Q: What does r²SCAN give for SrMgAgSn2 (I-4m2) (+3% uniaxial strain along [001], other dimensions held) (remark: without LO-TO splitting)?
A: The highest-frequency Γ mode without LO–TO splitting is 223 cm-1.

Task: estimate the r²SCAN result for hexagonal CsKPdGe2 (P-6m2) (under biaxial strain of +2% in the (10-10) plane, other dimensions fixed) (remark: without LO-TO splitting).
Answer: highest-frequency Γ mode without LO–TO splitting 367 cm-1

Q: What does PET-OMat-S (machine-learned potential) give for Ta2RhRu (P4/mmm) (remark: without LO-TO splitting)?
A: The highest-frequency Γ mode without LO–TO splitting is 166 cm-1.

Task: estimate the GGA-PBEsol result for tetragonal SrAgBi (I41md) (remark: without LO-TO splitting).
Answer: highest-frequency Γ mode without LO–TO splitting 154 cm-1

Q: What does r²SCAN give for BaNa2La (P4/mmm) (remark: without LO-TO splitting)?
A: The highest-frequency Γ mode without LO–TO splitting is 131 cm-1.

Q: What does GGA-PBEsol give for rhombohedral HfZrCrMo3 (R3m) (remark: without LO-TO splitting)?
A: The highest-frequency Γ mode without LO–TO splitting is 345 cm-1.

Task: estimate the HSEsol result for tetragonal TaNbCu3Al3 (P4mm) (remark: without LO-TO splitting).
Answer: highest-frequency Γ mode without LO–TO splitting 352 cm-1

Task: estimate the GGA-PBEsol result for hexagonal TaAu2 (P6/mmm) (remark: without LO-TO splitting).
Answer: highest-frequency Γ mode without LO–TO splitting 180 cm-1

Q: What does GGA-PBEsol give for trigonal Al4N3P (P3m1) (at the lattice parameters of Ga4N3P) (remark: without LO-TO splitting)?
A: The highest-frequency Γ mode without LO–TO splitting is 697 cm-1.

Q: What does GGA-PBEsol give for trigonal Zr3C2 (P-3m1) (remark: without LO-TO splitting)?
A: The highest-frequency Γ mode without LO–TO splitting is 574 cm-1.

Task: estimate the GGA-PBEsol result for trigonal IrPt5Ni3 (P31m) (remark: without LO-TO splitting).
Answer: highest-frequency Γ mode without LO–TO splitting 261 cm-1

Task: estimate the HISS result for zircon ScVO4 (under 4 GPa) (remark: without LO-TO splitting).
Answer: highest-frequency Γ mode without LO–TO splitting 1016 cm-1
In the lab, ScVO4 (I41/amd) at ambient pressure shows a highest zone-centre phonon of 914.2 cm⁻¹ (powder, Raman).

Task: estimate the GGA-PBEsol result for monoclinic Rh2CoNi (C2/m) (remark: without LO-TO splitting).
Answer: highest-frequency Γ mode without LO–TO splitting 275 cm-1

Q: What does GGA-PBEsol give for tetragonal HfTa3P2 (I4mm) (remark: without LO-TO splitting)?
A: The highest-frequency Γ mode without LO–TO splitting is 384 cm-1.

Q: What does HSE06 give for rhombohedral Mg2Zn3Al (R-3m) (under biaxial strain of +1.6% in the (0001) plane, other dimensions fixed) (remark: without LO-TO splitting)?
A: The highest-frequency Γ mode without LO–TO splitting is 320 cm-1.

Q: What does MACE-MPA-0 (machine-learned potential) give for tetragonal ScCoAl5 (P4/mmm) (remark: without LO-TO splitting)?
A: The highest-frequency Γ mode without LO–TO splitting is 356 cm-1.

Q: What does HSE06 give for triclinic K4NiP2S8 (P-1) (remark: without LO-TO splitting)?
A: The highest-frequency Γ mode without LO–TO splitting is 605 cm-1.

Task: estimate the GGA-PBEsol result for monoclinic SnGeS2 (Cm) (remark: without LO-TO splitting).
Answer: highest-frequency Γ mode without LO–TO splitting 236 cm-1

Task: estimate the r²SCAN result for monoclinic Ca4PCl5 (C2/m) (under uniaxial strain of -1% in the [100] direction) (remark: without LO-TO splitting).
Answer: highest-frequency Γ mode without LO–TO splitting 304 cm-1

Q: What does PET-OMAD-S (machine-learned potential) give for trigonal Sc3As2S (P-3m1) (biaxially strained by +1.2% in the (0001) plane) (remark: without LO-TO splitting)?
A: The highest-frequency Γ mode without LO–TO splitting is 303 cm-1.

Task: estimate the r²SCAN+D3(BJ) result for trigonal Ca2Al2Se5 (P-3m1) (remark: without LO-TO splitting).
Answer: highest-frequency Γ mode without LO–TO splitting 476 cm-1

Q: What does GGA-PBEsol give for tetragonal W5Mo4 (I4/mmm) (under 10 GPa) (remark: without LO-TO splitting)?
A: The highest-frequency Γ mode without LO–TO splitting is 265 cm-1.

Task: estimate the r²SCAN result for tetragonal MgTiGa2 (P4/mmm) (under uniaxial strain of +1.6% in the [001] direction) (remark: without LO-TO splitting).
Answer: highest-frequency Γ mode without LO–TO splitting 328 cm-1

Q: What does GGA-PBEsol give for Zr2Mg (I4/mmm) (remark: without LO-TO splitting)?
A: The highest-frequency Γ mode without LO–TO splitting is 216 cm-1.

Q: What does rVV10 give for C2MgN2S2 (P21/c) (remark: without LO-TO splitting)?
A: The highest-frequency Γ mode without LO–TO splitting is 2101 cm-1.

Task: estimate the GGA-PBEsol result for orthorhombic Nb2Cu3 (Immm) (at the lattice parameters of Nb2Pd3) (remark: without LO-TO splitting).
Answer: highest-frequency Γ mode without LO–TO splitting 184 cm-1

Q: What does GGA-PBEsol give for tetragonal VNiPt2 (P4/mmm) (remark: without LO-TO splitting)?
A: The highest-frequency Γ mode without LO–TO splitting is 227 cm-1.

Q: What does GGA-PBEsol give for triclinic Pb2HfZrO6 (P1) (under 1.5 GPa) (remark: without LO-TO splitting)?
A: The highest-frequency Γ mode without LO–TO splitting is 780 cm-1.

Q: What does r²SCAN give for monoclinic NaIn2GaI4 (P2/m) (under uniaxial strain of -0.75% in the [001] direction) (remark: without LO-TO splitting)?
A: The highest-frequency Γ mode without LO–TO splitting is 124 cm-1.

Q: What does GGA-PBEsol give for LaBiO2Se (P21/m) (-3% uniaxial strain along [001]) (remark: without LO-TO splitting)?
A: The highest-frequency Γ mode without LO–TO splitting is 444 cm-1.

Q: What does GGA-PBEsol give for orthorhombic Cs2AgTaSe4 (Fddd) (remark: without LO-TO splitting)?
A: The highest-frequency Γ mode without LO–TO splitting is 279 cm-1.

Q: What does r²SCAN give for cubic TiMn2Ga (Fm-3m) (biaxially strained by +1.2% in the (001) plane) (remark: doubtful; without LO-TO splitting)?
A: The highest-frequency Γ mode without LO–TO splitting is 242 cm-1.